DFT results

We ran PET-MAD-S 1.6 (machine-learned potential) on orthorhombic InAlGaAs3 in C2221, #20 and found that its Voigt–Reuss–Hill shear modulus is 34.67 GPa, its polycrystalline Young's modulus (Hill) is 87.92 GPa, its ω_max(Γ) of the simulation cell is 348.6 cm⁻¹ and its mixing energy relative to InGa2As3 and InAl2As3 in the I-4m2 structure is 1.61 meV per atom.
We ran PBE0 on neutral Ag on the K site (Ag_K) in trigonal KAgBr2 in P-3m1, #164 (calculated in a cell of 36 atoms) and found that its calculated largest gap near EF is 4.072 eV and its calculated ε(lowest unoccupied) − ε(highest occupied) is 4.072 eV.
We ran PET-OMat-S (machine-learned potential) on a neutral Cu interstitial in WSeTe in P63mc (24-atom cell, from the pure elements) (remark: doubtful: it includes the strain energy of another functional's geometry) and found that its ΔEf is 1.64 eV.
When the (0001) surface of alpha-quartz GeO2 in P3221 (9.5 Å film) is calculated with HSE06@PBE, the electron affinity (EA) is 4.20 eV.
When tetragonal Zr2TiSnO8 in I-4m2, #119 is calculated with SevenNet-0 (machine-learned potential), the ΔEf is -2.71 eV/atom.
We ran HSE06@PBE on a (100)-oriented tetragonal gallium orthoniobate surface in I-4m2, #119 (3.8 Å thick) and found that its calculated band gap Eg is 5.66 eV.
When a sheet of Sc2Sb2Se2STe3 is calculated with PBEsol, the ΔEf is -0.79 eV/atom.
We ran PET-MAD-S 1.6 (machine-learned potential) on monoclinic ordered In0.6Ga0.4P0.6As0.4 in Cm, #8 and found that its ΔEf is -0.40 eV/atom.
When a (11-20)-oriented rhombohedral GaAlO3 surface in R3c, #161 (7.3 Å thick) is calculated with PBEsol, the VBM depth below vacuum is 7.08 eV.
We ran r2SCAN on a (100)-oriented tetragonal PtCuAl4 surface in I422, #97 (12.3 Å thick) and found that its work function Φ is 4.37 eV.
When Si incorporated on the I sublattice (Si_I) (site 4 of 4) in triclinic potassium iodate in P1, #1 (25% Si doping) is calculated with PBE+D3(BJ) (remark: doubtful), the total magnetization of the cell is 0.000 μ_B and the largest local magnetic moment (spin contribution) is 0.000 μ_B.
When monoclinic scandium orthoaluminate in C2/m, #12 is calculated with rigid-ion Morse (force field), the bulk modulus B0 is 192 GPa. When ScAlO3 (orthorhombic perovskite, Pnma) is measured, the bulk modulus is 218 GPa (298 K).
When Se incorporated on the P sublattice (Se_P) in a sheet of Zn2PBr (11.1% Se doping) is calculated with PBEsol (remark: doubtful), the total magnetization of the cell is 0.500 μ_B and the largest local magnetic moment (spin contribution) is 0.097 μ_B.
When a neutral vacant As site (Va_As) in tetragonal diiron arsenide (calculated in a cell of 24 atoms) is calculated with PBE, the D(E) averaged from about 0.4 eV below to about 0.4 eV above EF is 0.938 states/eV per atom, the spin polarization P close to the Fermi level is -42.62 %, the total magnetization of the cell is 29.52 μ_B and the largest local magnetic moment (spin contribution) is 2.606 μ_B.
We ran rigid-ion Morse (force field) on orthorhombic ordered Sn0.5Si0.5O2 in Pmmm, #47 and found that its ω_max(Γ) of the simulation cell is 988.6 cm⁻¹.
When a neutral O vacancy (site 4 of 4) in GeSi3O8 in Pmmm (36-atom cell, from the pure elements) is calculated with PBE, the ΔEf is 6.32 eV.
We ran PBEsol on a (110)-oriented rock-salt nickel monoxide surface (4.4 Å thick) (remark: not the ground state) and found that its average distance from each atom to its closest neighbor is 1.953 Å, its slab thickness between the outermost nuclei is 2.719 Å and its minimum atomic pair distance r_min is 1.915 Å.
When an isolated sheet of In3Al2GaS6 is calculated with PBE (remark: doubtful), the electron affinity (EA) is 4.42 eV.
When a (11-20)-oriented rhombohedral Cd2Mn3Te5 surface in R3m, #160 (6.8 Å thick) is calculated with PET-OMat-S (machine-learned potential) (remark: not the ground state), the surface energy γ is 0.27 J/m2.
We ran HSE06@PBE on a neutral O vacancy (site 3 of 4) in Hf4SnGeSi2O16 in P-4m2 (24-atom cell) and found that its calculated largest gap near EF is 3.383 eV and its calculated ε(lowest unoccupied) − ε(highest occupied) is 3.383 eV.
When the (110) surface of MnFe in P4/mmm (6.9 Å film) is calculated with PBEsol (remark: doubtful), the surface energy γ is 3.82 J/m2.
When Hg3PbS4 in Pm-3m is calculated with PBE, the D(E) averaged from about 0.4 eV below to about 0.4 eV above EF is 0.226 states/eV per atom.
When the (010) surface of marcasite-type RuTe2 in Pnnm (16.0 Å film) is calculated with r2SCAN, the electron affinity (EA) is 4.62 eV.
When a neutral N vacancy (site 3 of 3) in In2Ga2N3As in Pm (32-atom cell, from the pure elements) is calculated with PBE, the ΔEf is 1.59 eV.
When a (110)-oriented indium(III) antimonide-I surface (6.9 Å thick) is calculated with MS2, the electron affinity (EA) is 4.48 eV. Measurements on it find an electron affinity of 4.59 eV (single crystal, (110) face, photoelectric threshold minus gap).
When a (10-10)-oriented trigonal NiCoS2 surface in P-3m1, #164 (5.8 Å thick) is calculated with PBEsol, the D(E) averaged from about 0.2 eV below to about 0.2 eV above EF is 0.891 states/eV per atom.
We ran PBEsol on a neutral vacant Se site (Va_Se) (site 1 of 3) in orthorhombic Ta2Se5 in Pbam, #55 (calculated in a cell of 28 atoms) and found that its average nearest-neighbor outward relaxation at the defect site is 0.062 Å and its maximum change in position of a host atom is 0.808 Å.
We ran r2SCAN on a sheet of NiPS3 in C2/m (1 layer) (remark: not the ground state) and found that its calculated band gap Eg is 0.81 eV. When NiPS3 (C2/m) is measured, the optical gap is 1.5 eV (nanostructure, 5 layers, absorbance onset).
When tetragonal ordered Hf0.5Ti0.5O2 in P-421m, #113 is calculated with PBE, the atomic volume is 11.7 Å³/atom.
When cubic Zr3SiO8 in P-43m, #215 is calculated with PBE, the calculated band gap Eg is 3.90 eV.
We ran PBE on a (001) slab of TiMo (≈10-Å-thick layer, film plane {211} in the underlying cubic frame, outermost Ti exchanged for Nb) and found that its average distance from each atom to its closest neighbor is 2.619 Å, its height difference Δz between the highest and lowest atoms is 8.672 Å and its nearest-neighbor distance between a substituted site and the rest of the film is 2.538 Å.
When a (010)-oriented monoclinic ordered Ga0.4Al0.6P0.8As0.2 surface in Cm, #8 (7.8 Å thick) is calculated with revPBE (remark: doubtful: it includes the strain energy of another functional's geometry), the surface energy γ is 0.72 J/m2.